AlIn5N6 (Amm2), at 1 GPa | rev-vdW-DF2 | mean atomic volume 15 Å³ per atom
CdZnSe2 (P3m1), at 6 GPa | PW91 | mean atomic volume 24 Å³ per atom
IrTiBr6 (C2/c) | PET-OMat-S+D3(BJ) (machine-learned potential) | mean atomic volume 26 Å³ per atom
AlGaInAs3 (Imm2) | PET-OMAD-S (machine-learned potential) | mean atomic volume 25 Å³ per atom
NbTaCN (P3m1) | optB86b-vdW | mean atomic volume 14 Å³ per atom
V2Ti4HfN7 (R3m) | GFN1-xTB (tight binding) | mean atomic volume 9 Å³ per atom
WCu (P4/nmm), +1.6% biaxial strain in the (100) plane | PBEsol | mean atomic volume 14 Å³ per atom
In2Sc2YN5 (Cm), biaxial ε_∥ = -2%, (001) plane | PBE | mean atomic volume 12 Å³ per atom
manganese silicon nitride (Pna21), biaxial ε_∥ = -1%, (010) plane | PET-OMat-S (machine-learned potential) | mean atomic volume 11 Å³ per atom [experimental value: unstrained MnSiN2 (Pna21): volume = 10.89 Å³/atom (diffraction)]
SrBaOS (P4/mmm) | PBE | mean atomic volume 26 Å³ per atom
Mg2AsCl (R3m), biaxial ε_∥ = -3%, (0001) plane | PBE+D3 | mean atomic volume 26 Å³ per atom
Ga2In3Sb5 (Cm), uniaxial [100] strain of +2.4% | PBEsol | mean atomic volume 33 Å³ per atom
GeSiO4 (P21/c), uniaxial [001] strain of +1.5% | PBEsol | mean atomic volume 9 Å³ per atom
RuZrPb2O6 (Pmm2) | SevenNet-0 (machine-learned potential) | mean atomic volume 14 Å³ per atom
AuPt (P-6m2) | SevenNet-l3i5 (machine-learned potential) | mean atomic volume 17 Å³ per atom
Cr2Si2O7 (C2/m) | PBE+U | mean atomic volume 11 Å³ per atom